* BaClS (Immm, orthorhombic): derived from diffusion Monte Carlo on cohesion (with LDA's fixed nodes) and from the RPA on formation and cohesion (on r2SCAN's orbitals) cohesive-energy deficit in the random-phase approximation (RPA) 0.19 eV/atom
* C₂NbU (R-3m, rhombohedral): r²SCAN density 11.30 g/cc, E_hull (compound itself excluded from the hull) -72 meV per atom, atomization energy per atom 7.33 eV/atom, N(EF) 0.73 per eV per atom
* GaO₄Ru (P2/c, monoclinic): r²SCAN maximum on-site magnetic moment 1.41 Bohr magnetons, magnetization 0.00 T, ferromagnetic stabilization energy relative to the lowest competing magnetic order -58 meV per magnetic atom
* Cd₃MnTe₄ (Pmm2, orthorhombic): r2SCAN+rVV10 net magnetic moment μ 0.00 μ_B/atom
* Ti6Pd7Al16 (Fm-3m), (111) surface: r²SCAN surface energy σ 1.58 J m⁻²
* O₁₃Te₅Y₂ (P-1, triclinic): G₀W₀@r2SCAN theoretical difference between the direct and fundamental G0W0 band gaps without excitonic effects 0.07 eV
* alpha-N₄Si₃, (10-10)-oriented surface: r²SCAN (remark: may be polar) surface energy σ 2.86 J m⁻²; vs experimental value: N4Si3 (phase not stated): mean surface energy 1.8 J/m² (powder, clean, not oxidised)
* Al₃IrTi₂ (P6₃/mmc, hexagonal): r²SCAN maximum on-site magnetic moment 0.91 Bohr magnetons, magnetization 0.29 T, absolute spin polarisation at the Fermi level 30 %, ferromagnetic stabilization energy relative to the lowest competing magnetic order 24 meV per magnetic atom
* ordered ZnTe₀.₂₅Se₀.₇₅ (P-43m, cubic): HSEsol net magnetic moment μ 0.00 μ_B/atom
* SbPS4 (P-1): diffusion Monte Carlo on cohesion (with LDA's fixed nodes) cohesive energy E_coh from diffusion quantum Monte Carlo 3.226 eV/atom
* Co₂Cs₂Na₄O₅ (P4₂/mnm, tetragonal): r2SCAN+rVV10 bulk modulus B0 49 GPa
* Bi₁₂O₂₀Ti (I23, cubic): r²SCAN bulk modulus B0 61 GPa
* InV2O6 (P-1): HSE theoretical min. direct gap 2.09 eV
* TiMoC2 (R-3m): the relaxation of a second structure type (r2SCAN) DFT energy gap change ΔEg (initial phase → chalcopyrite) 0.00 eV, volumetric change ΔV/V upon conversion to the chalcopyrite-type phase 26.8 %
* spinel MgO₄V₂ (Fd-3m, cubic): r²SCAN (remark: the magnetic order is undecided) maximum on-site magnetic moment 1.47 Bohr magnetons, magnetization 0.00 T; vs experimental value: ordered moment 0.47 μB (for V, the component along c, at a low temperature, by neutron diffraction, on a single crystal)
* LaRhPdGe2 (P4/nmm): the RPA on formation and cohesion (on r2SCAN's orbitals) energy of formation from the elements within the RPA -0.87 eV/atom